First-principles data

Calculations on Hf2CAs (P63/mmc) with PET-MAD-S 1.6 (machine-learned potential) yield an average volume per atom of 15.7 Å^3/atom.
Calculations on ordered TiP0.5Sb0.5 (P6_3/mmc) (-2% uniaxial strain along [11-20]) with LDA+SOC yield an average volume per atom of 16.9 Å^3/atom.
Calculations on In5P2As3 (I-4m2) (+1.6% biaxial strain in the (110) plane) with DFT (PBEsol) yield an average volume per atom of 27.4 Å^3/atom.
With r2SCAN+D3(BJ), we obtain for phosphorus pentaiodide (P4/nmm) (at 4 GPa) an average volume per atom of 33.5 Å^3/atom.
In experiments on unstrained Ta (Im-3m), the volume is 18.01 Å³/atom (diffraction). Calculations on Ta (Im-3m) (+0.5% biaxial strain in the (111) plane) with EAM (force field) yield an average volume per atom of 18.1 Å^3/atom.
Calculations on AlTa4W5 (P4/mmm) (+2.4% biaxial strain in the (100) plane) with EAM (force field) yield an average volume per atom of 17.3 Å^3/atom.
Calculations on UMo4Al8 (I4/mmm) with MACE-MPA-0 (machine-learned potential) yield an average volume per atom of 17.0 Å^3/atom.
With PET-OMat-S (machine-learned potential), we obtain for In2SSiTe2 (I4mm) an average volume per atom of 28.7 Å^3/atom.